Calculated properties

AsBiNi2 (11-20) surface (#187), 5.7 Å slab by PBE => work function φ 4.50 eV
C2MoTa (11-20) surface (#187), 8.9 Å slab by r2SCAN => work function φ 4.08 eV
Sc3CoC4 (Immm), (100) surface, 6.8 Å film by r2SCAN => work function φ 3.67 eV
La2Ni2I (P-6m2), (11-20) surface, 6.1 Å film by r2SCAN => work function φ 3.10 eV
SeTi (0 1 0) surface (#62), 5.1 Å slab by PBE => work function φ 3.88 eV
GeSiW, thin film exposing the (010) face, approximately 8 Å in thickness, {001}-oriented in the parent tetragonal frame, carbon in place of the outermost germanium by LDA => work function φ 4.84 eV
CuSe2 (Pa-3), (001) surface, 9.1 Å film by LDA => work function φ 5.19 eV
HfSi2Ti (0 1 0) surface (#11), 3.7 Å slab by PBE => work function φ 4.13 eV
half-Heusler GePtTi (1 1 0) surface (#216), 8.4 Å slab by r2SCAN => work function φ 4.29 eV
Be2NbSi2Y (11-20) surface (#164), 5.6 Å slab by r2SCAN => work function φ 4.30 eV
CN2Ta3 (0 1 0) surface (#38), 4.6 Å slab by PBE => work function φ 4.31 eV
NTa, thin film exposing the (10-10) face, ca. 8 Å thick, outermost tantalum exchanged for tungsten by PBE => work function φ 4.48 eV
CGe4Si3 (0 1 0) surface (#8), 5.6 Å slab by LDA (remark: doubtful: the cells may differ in a second way, such as a distortion that only some of them made, so their differences needn't come from the stated change) => work function φ 4.75 eV
Fe3Re, thin film exposing the (0001) face, ~10 Å thick ({0001} of the parent hexagonal lattice) by PBE (remark: doubtful) => work function φ 5.11 eV
MoN2Nb (11-20) surface (#187), 5.8 Å slab by PBEsol => work function φ 4.27 eV
B20 CoSi (0 0 1) surface (#198), 4.4 Å slab by LDA => work function φ 4.85 eV; vs measured: CoSi (P213): work function 4.87 eV (polycrystal)
Ta (0 0 1) surface (#223), 8.5 Å slab by revPBE => work function φ 3.63 eV; vs measured: Ta (Im-3m): work function 4.15 eV (single crystal, (001) face)
Cu, thin film exposing the (111) face, ca. 8 Å thick, outermost copper exchanged for gold by LDA => work function φ 5.38 eV
AlGa (0 1 0) surface (#8), 8.9 Å slab by PBEsol => work function φ 3.99 eV
AuAl (Pnma), (001) surface, 9.4 Å film by WC => work function φ 4.18 eV
CCrMoN (11-20) surface (#156), 4.2 Å slab by LDA (remark: doubtful) => work function φ 4.75 eV
Ir (1 1 1) surface, 11.2 Å slab by r2SCAN => work function φ 5.55 eV; vs measured: work function 5.76 eV (fcc, (111) face, listed as experimental)
CoCuSn2 (11-20) surface (#164), 8.0 Å slab by PBEsol => work function φ 4.50 eV
δ1-MoN (11-20) surface, 4.3 Å slab by PBE => work function φ 4.08 eV; vs measured: MoN (phase not stated): work function 5.33 eV (capacitor top electrode material)
SnCuO2 (P4mm), sheet, 2 layers by r²SCAN+D3(BJ) (remark: doubtful) => work function φ 5.40 eV
δ-WN (P-6m2), (11-20) surface, 7.1 Å film by PBEsol => work function φ 4.60 eV; vs measured: WN (phase not stated): work function 5 eV
Ni3Sn-type CdMg3 (0001) surface, 7.6 Å slab by PBEsol => work function φ 3.90 eV
IrTe2 (0 0 1) surface (#12), 8.8 Å slab by r2SCAN => work function φ 4.63 eV; vs measured: IrTe2 (P-3m1): work function 5.3 eV (single crystal, (001) face, 298 K, photoemission secondary-electron edge)
CMo (10-10) surface (#194), 7.5 Å slab by PBEsol => work function φ 4.66 eV; vs measured: CMo (phase not stated): work function 3.8 eV
TaNbN2 (Imm2), (100) surface, 4.4 Å film by rev-vdW-DF2 => work function φ 4.24 eV
α-SiZr (0 0 1) surface (#62), 5.3 Å slab by WC => work function φ 3.97 eV
MoP (10-10) surface (#194), 8.3 Å slab by PBE => work function φ 4.75 eV